Simulation summary

| Formula | Space group | Case | Method | Remark | Volume per atom [Å3/atom] | measured |
|---|---|---|---|---|---|---|
| TaCo<sub>2</sub>Ga | I4/mmm | - | DFT (r2SCAN) | - | 12.9 | TaCo2Ga (Fm-3m): volume 12.99 Å³/atom (diffraction) |
| ZrNiCuAl | F-43m | +0.75% equibiaxial strain in (001) | MS-PBEl | - | 14.6 | - |
| MoGeSi | P-62m | - | optB88-vdW | - | 15.6 | - |
| HfCr5Ga2 | P-4m2 | - | DFT (PBEsol) | - | 12.9 | - |
| LuIr4Au | F-43m | - | DFT (PBEsol) | - | 16.5 | - |
| Ni<sub>6</sub>SnAs | P4/mmm | - | N12 | - | 11.7 | - |
| Sc<sub>3</sub>ZnN | Pm-3m | - | DFT (PBEsol) | - | 16.5 | - |
| AgIn<sub>2</sub>AsS<sub>2</sub> | I-4m2 | - | SevenNet-0 (machine-learned potential) | - | 26.9 | - |
| CaCdAg4 | F-43m | - | DFT-LDA | - | 18.9 | - |
| Ag2GaBSe4 | I-4 | - | PET-OMAD-S (machine-learned potential) | - | 21.4 | - |
| InGa2BSb4 | Pm | +3% biaxial strain in the (001) plane | MACE-MPA-0 (machine-learned potential) | - | 29.5 | - |
| NaAgYInI<sub>6</sub> | R3 | -2% equibiaxial strain in (0001) | PET-MAD-S 1.6 (machine-learned potential) | - | 38.8 | - |
| rock-salt sodium fluoride | Fm-3m | - | PET-MAD-S 1.6 (machine-learned potential) | - | 12.1 | volume 12.44 Å³/atom (303 K, diffraction) |
| RuSn | Pm-3m | - | TM | - | 16.4 | - |
| BaSrHf2O6 | R3 | at 10 GPa | DFT (PBEsol) | - | 14.0 | - |
| Zr2Se | P63/mmc | - | SCAN | - | 21.8 | Zr2Se (Pnnm): volume 19.98 Å³/atom (diffraction) |
| scandium(III) sulfide | R-3 | under 1.5 GPa | MACE-MPA-0 (machine-learned potential) | - | 21.3 | - |
| ordered Fr<sub>3</sub>TeSe<sub>0.5</sub>S<sub>0.5</sub> | P3 | - | PET-MAD-S 1.6 (machine-learned potential) | - | 47.0 | - |
| α-selenium dioxide | - | - | r2SCAN+D3(BJ) | - | 14.7 | volume 14.65 Å³/atom (173 K, diffraction) |
| MnFeInGa | Pmmm | -1% biaxial strain in the (010) plane | DFT (PBEsol) | - | 14.1 | - |
| ordered HgS<sub>0.25</sub>Se<sub>0.75</sub> | P3m1 | - | Stillinger-Weber (force field) | - | 27.3 | - |
| RbSc2Br7 | Cmmm | - | DFT (r2SCAN) | - | 31.8 | - |
| MgTiRhIn | F-43m | - | DFT (r2SCAN) | - | 16.6 | - |
| TiCo2In | Fm-3m | - | MS1 | doubtful | 14.0 | - |
| Zr<sub>2</sub>Mo<sub>2</sub>CN | P2/m | - | SevenNet-0 (machine-learned potential) | - | 14.4 | - |
| ordered Sc<sub>0.5</sub>Al<sub>0.5</sub>N | I4<sub>1</sub>/amd | under 4 GPa | DFT (r2SCAN) | - | 9.8 | - |
| BeAlGaTe<sub>3</sub>Se | P1 | - | PET-OMAD-S (machine-learned potential) | - | 26.4 | - |
| ordered CdS<sub>0.4</sub>Se<sub>0.6</sub> | R3m | - | hybrid DFT (HSE06) | - | 27.5 | - |
| ordered Ga<sub>0.5</sub>In<sub>0.5</sub>Bi | R3m | - | DFT (r2SCAN) | - | 35.3 | - |
| KRb3Br3ClF4 | Amm2 | - | DFT (r2SCAN) | - | 25.7 | - |
| ordered Sn<sub>0.25</sub>Si<sub>0.25</sub>Ge<sub>0.5</sub> | Pmm2 | under 3 GPa | PET-OMat-S (machine-learned potential) | - | 24.6 | - |
| CuNbO<sub>3</sub> | C2/m | +1% equibiaxial strain in (001) | r2SCANh | - | 13.9 | unstrained CuNbO3 (C2/m): volume 13.54 Å³/atom (diffraction) |